Crystal  Space group  Case  Theory  Remark  Result  lab value
N4ScTi3  #221  -  GGA-PBE  -  polycrystalline Poisson's ratio ν (Hill average) 0.212; v_L (polycrystal) 9.901 km s⁻¹; S-wave velocity of the polycrystalline material 5.984 km s⁻¹; Debye temperature (elastic) 913.7 K  -
Zn3CdSn2O8  Pm  -  GGA-PBEsol  -  average electron effective mass 0.16 m_0  -
B4GaP5  #8  +3.6% shear, axes [001] and [010]  GFN1-xTB (tight binding)  -  average electron effective mass 0.43 m_0  -
H2LiZn  #123  -  LAK  -  average volume per atom 9.7 Å³ per atom  -
Hg4SSe3  #8  -  GGA-PBEsol  -  E_f -0.22 eV per atom  -
AlAs6Ga5  #8  -  revPBE  -  average volume per atom 24.7 Å³ per atom  -
cesium sodium yttrium chloride  #225  0.5 GPa  r²SCAN  doubtful  hole eff. mass (directional harmonic avg.) 1.780 m_0  -
AlOCl  Pmmn  +1% uniaxial strain along [100]  PBE+D3(BJ)  -  average volume per atom 15.0 Å³ per atom  unstrained AlOCl (Pmmn): volume = 16.71 Å³/atom (diffraction)
Al3As7Ga4  #160  R3m-type order, 29% pairs of dissimilar atoms  GGA-PBEsol  -  average volume per atom 22.8 Å³ per atom  -
In3O6Sc  #155  -  GGA-PBEsol  -  ΔE vs. R3 order -0.694 meV/atom  -
Al2CuNi  #225  -  MACE-MPA-0 (machine-learned potential)  -  E_f -0.43 eV per atom  -
GeIn2O7Si  #8  -  GGA-PBEsol  -  average electron effective mass 0.29 m_0  -
Co3Fe  #12  -  EAM (force field)  -  average volume per atom 11.2 Å³ per atom  -
AlCu2GaO4  #164  -  GGA-PBE  doubtful  hole eff. mass (directional harmonic avg.) 3.716 m_0  -
IrO6RuV2  #146  -  DFT-LDA  -  DOS within ~0.2 eV of E_F 0.652 states/eV per atom; spin polarization near the Fermi level 99.90 %; largest local spin magnetic moment μ_spin 1.450 μ_B  -
Al4N3P  P-43m  -  optB88-vdW  without LO-TO splitting  highest phonon wavenumber at q = 0 (without LO–TO splitting) 579 cm⁻¹  -
WC-type molybdenum phosphide  -  -2.4% biaxial strain parallel to (0001)  AM05  -  DOS within ~0.2 eV of E_F 0.348 states/eV per atom; Fermi-surface average of v_F 6.848 10⁵ m/s  -
Al2HfN5Zr2  #166  -  GGA-PBEsol  -  calculated band-gap energy 0.00 eV  -
MgO6Sn5  #99  -0.8% biaxial strain parallel to (001)  r2SCAN+D3(BJ)  -  average volume per atom 17.1 Å³ per atom  -
Al2AsIn2Sb3  #25  (100) in-plane biaxial strain of +1.6%, no out-of-plane cell relaxation  GGA-PBEsol  -  energy difference ΔE with respect to the unstrained lattice 5.626 meV/atom; mean in-plane stress σ_∥ (positive = tensile) 1.819 GPa  -
Mg4N4Ti  #215  fixed Mg4ZrN4 cell  PET-MAD-S 1.6 (machine-learned potential)  -  lowest optical phonon frequency at Γ (imaginary shown as negative) 187.6 cm⁻¹  -
CLi2Sr2Te  #31  -  GGA-PBEsol  -  average volume per atom 21.8 Å³ per atom  -
zirconium diselenide  -  2D sheet  GGA-PBE  -  ionization energy 5.74 eV  -
Br5Cs2IPb2  #65  -  GGA-PBEsol  -  hole eff. mass (directional harmonic avg.) 0.148 m_0  -
rock-salt titanium nitride  -  -  GGA-PBE  -  average volume per atom 9.6 Å³ per atom  volume = 9.49 Å³/atom (diffraction)
zinc-blende gallium phosphide  -  -1.2% biaxial strain parallel to (001)  PBEsol+D3  -  average electron effective mass 0.32 m_0  GaP (F-43m): electron mass = 0.25 m_e (n-type, cyclotron mass, B along [100], pulsed-field cyclotron resonance)
CN7Zr8  #12  [100] axis strained uniaxially by +2.4%  GGA-PBE  -  average volume per atom 12.4 Å³ per atom  -
cubic niobium nitride  -  -  r2SCAN+rVV10  -  average volume per atom 11.0 Å³ per atom  volume = 10.52 Å³/atom (diffraction)
CoNiSi4  P4/mmm  -  DFT-LDA  without LO-TO splitting  highest phonon wavenumber at q = 0 (without LO–TO splitting) 442 cm⁻¹  -
O6PtV2  #65  -  PBE+U  -  calculated k-mesh bandgap (can be wider than the actual bandgap, values under 0.1 eV given as 0) 0.86 eV  -
LaMgO4Y  #107  fixed MgLaScO4 cell  GGA-PBEsol  -  hole eff. mass (directional harmonic avg.) 2.141 m_0  -
zinc-blende mercury selenide  -  -  PET-MAD-S 1.6 (machine-learned potential)  without LO-TO splitting  highest phonon wavenumber at q = 0 (without LO–TO splitting) 111 cm⁻¹  highest zone-centre phonon = 133 cm⁻¹ (90 K, Raman scattering)